Calculated properties

Formula & Space group & Theory & Average volume per atom [Å³/atom] & expt. \\
\hline
Rh$_{2}$Lu$_{2}$CaGeSi$_{2}$ & Cmcm & DFT-r2SCAN & 19 & - \\
Nb$_{3}$Ga$_{4}$O$_{14}$ & P-1 & DFT-r2SCAN & 11 & - \\
AlPtLa & Pnma & DFT-r2SCAN & 22 & - \\
Hf3Ti3C2N3 & Cm & DFT-PBEsol & 12 & - \\
caesium auride & Fm-3m & r²SCAN+rVV10 & 45 & CsAu (Pm-3m): volume = 38.71 Å³/atom (diffraction) \\
Al$_{2}$Cs$_{3}$H$_{3}$F$_{6}$ & P6$_{3}$/mmc & r²SCAN+rVV10 & 18 & - \\
Al$_{5}$RhTi & P4/mmm & DFT-r2SCAN & 16 & - \\
AgBa$_{6}$S$_{5}$ & P-3m1 & DFT-PBEsol & 33 & - \\